Computed values

HSE06 gives Co1 Ru1 Ta1 Zn1 (No. 216) (remark: doubtful: it includes the strain energy of another functional's geometry) a formation energy of -0.30 eV per atom.
rVV10 gives monoclinic gallium monotelluride (No. 12) (ε = +4.5% along [010], all other strain components zero) (remark: without LO-TO splitting) a highest zone-center phonon frequency of 253 cm⁻¹. In experiments on unstrained GaTe (C2/m), the highest zone-centre phonon is 284 cm⁻¹ (Raman scattering).
r2SCAN gives ordered ScAl0.5In0.5 (No. 225) (using the Sc2ZnIn cell parameters) a lowest optical phonon at the zone centre (negative if imaginary) of 176.6 cm⁻¹.
LDA gives Co1 Mo3 (No. 65) a volume of 13.7 Å³ per atom.
MS2 predicts that BaLuCu2Ge2 (P-3m1) has a calculated band gap of 0.00 eV.
r2SCAN predicts that Li2 Mg1 Se4 Zr1 (No. 10) has a formation energy of -1.51 eV per atom.
PBEsol gives Cu2 Pt3 W1 (No. 123) a formation energy of -0.22 eV per atom.
HSEsol gives NiSiO3 (nickel metasilicate) (No. 148) (using the NiGeO3 cell parameters) a net magnetic moment of 0.40 μB per atom.
LDA predicts that Al1 As2 B1 (No. 115) (remark: without LO-TO splitting) has a highest zone-center phonon frequency of 629 cm⁻¹.
SCAN gives Au3 Bi2 Cs1 Rb2 (No. 166) a formation energy of -0.49 eV per atom.
r2SCAN predicts that Ge7 Si1 Sn4 (No. 156) (under biaxial strain of -3% in the (0001) plane) has a lattice constant a of 4.061 Å, a lattice constant c of 21.21 Å, a density of 5.543 g/cm³, a mean distance to the nearest neighbour of 2.519 Å, a shortest distance from Sn to its first shell of neighbours of 2.558 Å and a longest distance from Sn to its first shell of neighbours of 2.719 Å.
SevenNet-l3i5+D3(BJ) (machine-learned potential) gives Au1 K2 Na1 O1 (No. 123) a bulk modulus of 26 GPa.
r2SCAN predicts that Mg2SnSiN4 (I-42m) (-4.5% uniaxial strain along [100], other dimensions held) has a mean distance to the nearest neighbour of 1.856 Å, a shortest distance from Sn to its first shell of neighbours of 2.057 Å and a longest distance from Sn to its first shell of neighbours of 2.057 Å.
SevenNet-l3i5+D3(BJ) (machine-learned potential) predicts that In1 Na1 O4 Pb1 (No. 82) has a shear modulus (Hill average) of 6.81 GPa, a Young's modulus (Hill average) of 19.00 GPa, an elastic constant C11 of 39.17 GPa, an elastic constant C12 of 31.92 GPa, an elastic constant C13 of 29.58 GPa and an elastic constant C33 of 28.62 GPa.
PBEsol predicts that Al2 Co4 Ge1 In1 (No. 47) has a density of states within about 0.4 eV of the Fermi level of 0.563 states/eV per atom, a spin polarisation near the Fermi level of 14.80 %, a shear modulus (Hill average) of 85.13 GPa, a Young's modulus (Hill average) of 220.4 GPa, a highest zone-centre vibration of the computed cell of 327.9 cm⁻¹ and a largest spin moment on one atom of 0.579 μB.
PBEsol gives Cd2 Se1 Te3 Zn2 (No. 25) a formation energy of -0.43 eV per atom.